At the RPBE level, the (11-20) facet of PbCdSTe [R3m] (d_slab = 8.5 Å) shows a computed energy gap of 1.85 eV.
According to DFT-PBEsol, nickel arsenide (Ni2As) [P-62m] has a computed energy gap of 0.00 eV.
At the GW (G0W0 from PBE) level, cubic caesium lead chloride [Pm-3m] shows a computed energy gap of 3.53 eV.
According to rev-vdW-DF2, a free-standing 2D crystal of hafnium titanium sulfide (Hf2TiS6) [C2/m] (2 layers thick) has a computed energy gap of 0.54 eV.
At the DFT-PBE level, the (110) facet of niobium titanium nitride (Nb4TiN5) [I4/mmm] (d_slab = 4.4 Å) shows a computed energy gap of 0.00 eV.
At the DFT-PBEsol level, the (110) facet of titanium ruthenium oxide (TiRuO4) [I4_1md] (d_slab = 4.6 Å) (remark: doubtful: the gap is so narrow that the bands may be crossed or inverted) shows a computed energy gap of 0.03 eV.
At the DFT-PBE level, the (110) surface of ScInN2 [P4/mmm] (9.0 Å film) shows a computed energy gap of 0.26 eV.
At the PBE+D3(BJ) level, a sheet of As2S3 [P-1] (2 layers) shows a computed energy gap of 1.91 eV. Measurements on bulk As2S3 (monoclinic alpha (orpiment), P21/c) find a band gap of 2.7 eV (optical absorption).
At the HSE06@PBE level, the (11-20) facet of GaBP2 [R3m] (d_slab = 3.5 Å) shows a computed energy gap of 2.31 eV.
At the vdW-DF-cx level, the (100) facet of hafnium(IV) oxide [Pca2_1] (d_slab = 5.2 Å) shows a computed energy gap of 4.09 eV. In experiments on bulk HfO2 (phase not stated), the band gap is 5.9 eV.
At the B3LYP level, the (11-20) surface of Al2AsBi [P3m1] (12.8 Å film) shows a computed energy gap of 1.64 eV.
According to DFT-PBE, a free-standing 2D crystal of In6Te2SSe3 has a computed energy gap of 1.36 eV.